Calculated properties

According to SevenNet-0 (machine-learned potential), rhombohedral CdMgAlGa3O8 [No. 160] has a volume of 11.1 Å3/atom.
According to WC, monoclinic Zn2GeSiN4 [No. 7] has a volume of 10.9 Å3/atom.
At the PBEsol level, α-cesium tin iodide shows a volume of 46.7 Å3/atom. Measurements on CsSnI3 (Pnma) find a volume of 43.59 Å³/atom (300 K, diffraction).
According to PET-OMAD-S (machine-learned potential), CuPt-type InAlP2 has a volume of 22.8 Å3/atom.
According to MACE-MPA-0+D3(BJ) (machine-learned potential), tetragonal HfZrTiSiO8 [No. 119] has a volume of 11.7 Å3/atom.
At the SevenNet-0 (machine-learned potential) level, trigonal Ga5Al3N3Sb3As2 [No. 156] shows a volume of 20.6 Å3/atom.
According to rigid-ion Morse (force field), SrCuFeO3 [Amm2] (remark: doubtful: it relaxed to a cell whose proportions differ from the given one's by over 8%) has a volume of 12.6 Å3/atom.
At the MACE-MPA-0 (machine-learned potential) level, monoclinic Hf6NbVN8 [No. 10] shows a volume of 11.3 Å3/atom.